## In4Te3 in No. 58
r2SCAN+rVV10 results
average sound velocity vm: 1.84 km/s
maximum sound velocity over all directions: 3.41 km/s
lowest elastic wave velocity along any direction: 1.15 km/s
Zac (polycrystalline): 18.4 MRayl
κ_min (Cahill, 300 K): 0.34 W m-1 K-1

## (1 0 0) InAl3As4 surface in No. 215
r²SCAN results
surface energy: 1.03 J/m2

## RhZn4 in No. 87
r²SCAN results
ΔHf: -0.29 eV/atom

## pyrite-type RuS2 in No. 205
r²SCAN results
total magnetic moment per atom: 0.00 μ_B/atom

## CuAsTe in No. 62
r2SCAN+rVV10 results
photon-energy span of the hyperbolic band: 0.00 eV
chroma C*: 1
lightness index L*: 69.4
a* value: 1
b* component in CIE L*a*b* color space: 0.0
smallest principal plasma frequency ħω_p: 1.76 eV

## HfWSi in No. 62
linear response in r2SCAN results
EPC constant λ calculated with r2SCAN: 0.32

## monoclinic AlNbO4 in C2/m, gap: HSE06, wavelength: 589, thickness: 500
r2SCAN with independent particles and HSE06's gap, where absorption reaches 1 per μm results
remark: by direct transitions alone, 0.25 eV above the indirect gap
photon energy at which the absorption coefficient reaches 1 μm⁻¹: 5.37 eV

## Pr2NiO4 in No. 139
r2SCAN+U results
incompressibility: 167 GPa

## chalcopyrite AgGaTe2
r2SCAN+rVV10 results
phononic thermal conductivity κph parallel to the crystallographic a axis at 300 K from the BTE at the r2SCAN level: 1.54 W m-1 K-1
b-axis κl at T = 300 K obtained by solving the BTE with the r²SCAN functional: 1.54 W m-1 K-1
c-axis κ_lat at 300 K from first-principles Boltzmann transport (r²SCAN): 1.50 W m-1 K-1
Λ at κ_cum/κL = 0.5 (r2SCAN phonon BTE, 300 K): 36.5 nm
lattice contribution to the thermal conductivity at 300 K (directional average, single isotope per element, r2SCAN + BTE): 1.53 W m-1 K-1
r2SCAN BTE 4ph share of heat-carrying phonon scattering at T = 300 K: 26.3 %
experimental value: thermal conductivity = 1 W/(m K) (chalcopyrite, 300 K)

## Ti4GeN3 in No. 194
r²SCAN results
r2SCAN Fermi-surface spread of the superconducting gap Δk, including any spin-orbit correction: 49 %
defect-free London length λL calculated with r2SCAN, including the spin-orbit correction if any: 57 nm
clean-limit coherence length (r2SCAN, with any SOC correction): 105 nm
electron–phonon coupling constant times mean square phonon energy (r2SCAN, including any spin–orbit correction): 917 meV²
Allen-Dynes logarithmic average frequency ωln (r2SCAN, any SOC correction included): 31.9 meV

## scheelite-type LuAsO4, temperature: 300, grain: 20
PBEsol results
κ_lat,c (300 K, BTE, PBEsol): 6.43 W m-1 K-1

## CuMnO2 in No. 12
r2SCAN+U results
incompressibility: 127 GPa
experimental value: bulk modulus = 116 GPa (monoclinic distorted delafossite, powder, synchrotron XRD in diamond anvil cell)

## Sc2CoGa8 in No. 123
r²SCAN results
crystal density: 6.60 g/cm³
ΔE vs. competing phases: -3 meV atom⁻¹
cohesion energy: 3.69 eV/atom
total density of states (TDOS) at EF: 0.32 per eV per atom

## Ti8O13 in No. 148
r²SCAN results
r2SCAN electronic dielectric constant: 23.55

## (1 1 -1) Sc8CoCu2 surface in No. 12
r²SCAN results
surface energy: 1.38 J/m2

## (2 1 0) Mg2Hg surface in No. 62
PBEsol results
surface energy: 0.70 J/m2

## BaYInO4 in Pca21
HSE06 results
calculated VBM–CBM gap: 3.95 eV

## (11-20) hexagonal Gd(OH)3 surface
r²SCAN results
surface energy: 0.45 J/m2

## (0 0 1) Cd2P2O7 surface in No. 2
r2SCAN+rVV10 results
surface energy: 0.62 J/m2

## (10-10) Mg3BN3 surface in No. 194
r²SCAN results
ionization potential: 3.78 eV

## InGeTe3 in No. 148, temperature: 300
r2SCAN+rVV10 results
r2SCAN-BTE phonon thermal conductivity at 300 K, maximised over all directions: 2.26 W m-1 K-1
lattice contribution to the thermal conductivity at 300 K (directional average, single isotope per element, r2SCAN + BTE): 1.76 W m-1 K-1
r2SCAN BTE 4ph share of heat-carrying phonon scattering at T = 300 K: 6.1 %
Λ at κ_cum/κL = 0.5 (r2SCAN phonon BTE, 300 K): 36.2 nm
phononic thermal conductivity κph parallel to the crystallographic a axis at 300 K from the BTE at the r2SCAN level: 2.26 W m-1 K-1
b-axis κl at T = 300 K obtained by solving the BTE with the r²SCAN functional: 2.26 W m-1 K-1
experimental value: thermal conductivity = 0.78 W/(m K) (polycrystal, 295 K, laser flash with Dulong-Petit heat capacity)

## PbBi2Se4 in R-3m
a photodiode's simulation (drift-diffusion, with HSE06's gap and AMSET on r2SCAN's bands) results
photodiode cut-off frequency: 8.98 GHz
η × f_3dB: 8.98 GHz
saturation current density J_sat: 2353.2 A/cm²
photodiode quantum efficiency (QE) at 780 nm: 100 %

## Mg2PdAg in No. 123
r2SCAN, from the Fermi surface results
average plasma frequency: 8.01 eV

## SrGa2S4 in Cccm
r2SCAN's bands fitted to HSE06's (with spin-orbit coupling) results
input bandgap (HSE06+SOC): 3.86 eV